Calculated properties

1. K2PbGeBr6 (space group R3): DFT (PBEsol) calculated Eg^dir 1.603 eV
2. Hf3Te5Se (space group R3): rVV10 softest optical mode frequency at q = 0 (negative if unstable) 53.22 cm^-1
3. SrAu2Te2 (space group I4/mmm): PET-OMAD-S (machine-learned potential) bulk modulus K 56 GPa
4. Sc3CuO6 (space group P-1), biaxial ε∥ = -1.5%, (010) plane: r2SCAN meta-GGA a 3.210 angstrom, b-axis length 5.178 angstrom, c-axis length 6.506 angstrom, D_calc 4.627 g/cm3, average nearest-neighbor distance 1.943 angstrom, shortest bond length from Sc to its first coordination sphere 2.057 angstrom
5. Au3Ag (space group Pmm2), P = 3 GPa: r2SCAN meta-GGA V/N 17 A^3/atom
6. NbTi5C6 (space group P-3m1), +1.5% uniaxial strain along [0001]: r2SCAN meta-GGA V/N 10 A^3/atom
7. K2CaCdSb2 (space group P-4m2): HISS calculated VBM–CBM gap 1.5 eV
8. Zn3TeS2 (space group I212121): Stillinger-Weber (force field) softest optical mode frequency at q = 0 (negative if unstable) -58.78 cm^-1
9. Pt (space group Fm-3m), +2% axial strain in the [001] direction: GFN1-xTB (tight binding) V/N 17 A^3/atom [lab value: unstrained Pt (Fm-3m): volume 15.09 Å³/atom (diffraction)]
10. AgRhPbS4 (space group Imma): TASK harmonic average of the effective mass of holes over crystal directions 0.785 m₀
11. ZnInGaGeN4 (space group Pm), cell parameters taken from ZnInGaSnN4: r2SCAN meta-GGA softest optical mode frequency at q = 0 (negative if unstable) 108.7 cm^-1
12. zinc blende SiGe (space group F-43m), +3.6% axial strain in the [001] direction: DD-RSH-CAM calculated Eg^dir 2.042 eV
13. YAgSSe (space group Cmm2): CAM-B3LYP calculated VBM–CBM gap 4.6 eV
14. Hf2ZrGa3Al6 (space group Fmmm): r2SCAN meta-GGA average nearest-neighbor distance around Zr (CN = 12) 2.911 angstrom
15. Rb2ThAu2Te4 (space group C2/m): MACE-MPA-0+D3(BJ) (machine-learned potential) E_form -0.8 eV/atom
16. CdPbSe2 (space group Pmc21): DFT-LDA harmonic average of the effective mass of holes over crystal directions 0.520 m₀
17. BaCuZn2 (space group R-3m): PET-OMAD-S (machine-learned potential) elastic stiffness c44 8.32 GPa, isotropic Poisson ratio (VRH) 0.327
18. Ti2PtPdIn2 (space group P-6m2): MACE-MPA-0 (machine-learned potential) GH 28.27 GPa, Young's modulus (Voigt–Reuss–Hill average) 78.56 GPa, elastic stiffness c11 201.8 GPa, elastic stiffness c12 142.3 GPa, elastic stiffness c13 62.83 GPa, elastic stiffness c33 162.1 GPa
19. CrPb4 (space group Im-3m): HSE06 hybrid DFT (remark: not the ground state) V/N 30 A^3/atom
20. Mg2Cd2Hg2TeS5 (space group C2): DFT (PBEsol) average nearest-neighbor distance around S (CN = 4) 2.522 angstrom, average nearest-neighbor distance around Te (CN = 4) 2.738 angstrom
21. Sr2BiSbO6 (space group R-3), P = 2 GPa: WC calculated Eg^dir 2.922 eV
22. Na2AcYTe2S2 (space group P2/m): DFT (PBEsol) bulk modulus K 32 GPa
23. gamma′-Ni3Al (space group Pm-3m): EAM (force field) softest optical mode frequency at q = 0 (negative if unstable) 215.7 cm^-1
24. Si2SeS3 (space group C2): DFT (PBEsol) harmonic average of the effective mass of holes over crystal directions 1.068 m₀, GH 18.24 GPa, Young's modulus (Voigt–Reuss–Hill average) 44.32 GPa, highest phonon frequency at q = 0 for the cell used in the calculation 533.2 cm^-1, formation energy referenced to the I-42d phases of SiS2 and SiSe2 4.944 meV atom⁻¹, isotropic Poisson ratio (VRH) 0.215